{"formula": "LaRu3Si2", "sg": "P6/mmm", "case": "-2.4% biaxial strain in the (0001) plane", "expt.": "unstrained LaRu3Si2 (P63/m): volume = 16.55 Å³/atom (diffraction)", "xc": "PBEsol", "atomic volume [Å3/atom]": 16}
{"formula": "Pb2SSe", "sg": "R-3m", "xc": "PBEsol", "atomic volume [Å3/atom]": 27}
{"formula": "anti-CdCl2-type cesium oxide", "xc": "revPBE+D3(BJ)", "average electron effective mass [mₑ]": 0.36}
{"formula": "zircon gadolinium vanadate", "expt.": "volume = 13.86 Å³/atom (293 K, diffraction)", "xc": "PBE", "atomic volume [Å3/atom]": 14}
{"formula": "wurtzite zinc oxide", "expt.": "volume = 11.90 Å³/atom (293 K, diffraction)", "xc": "PBEsol", "atomic volume [Å3/atom]": 12}
{"formula": "GeSe (germanium selenide)", "case": "nanosheet, biaxial strain ε_∥ = -3%", "xc": "HSEsol", "electron affinity (EA) [eV]": 3.2}
{"formula": "MoRu3", "sg": "P3m1", "case": "+1% uniaxial strain along [0001]", "xc": "PBE", "near-Fermi-level density of states (DOS, window half-width ≈ 0.4 eV) [states/eV per atom]": 0.948, "strain energy per atom [meV atom⁻¹]": 2.037, "σ (uniaxial, tension positive) [GPa]": 4.799}
{"formula": "Hf2SSe2Te", "case": "nanosheet, biaxial strain ε_∥ = +1.6%", "xc": "PBEsol", "work function φ [eV]": 5.0}
{"formula": "SnGeS2Se2", "case": "nanosheet", "xc": "HSE06", "remark": "doubtful", "ionization energy [eV]": 6.3}
{"formula": "CsBiF6", "sg": "R-3", "case": "-0.5% biaxial strain in the (0001) plane", "xc": "HSE06@PBE", "calculated direct gap E_g,dir [eV]": 5.072}
{"formula": "NiPtHf2Ge2", "sg": "P-4m2, tetragonal", "case": "under biaxial strain of +1% in the (001) plane", "xc": "GW (G₀W₀@PBE)", "calculated E_gap [eV]": 0.8}
{"formula": "ZnBeO2", "sg": "P3m1, trigonal", "case": "under biaxial strain of +0.75% in the (0001) plane", "xc": "PBE", "low-frequency dielectric constant": 11}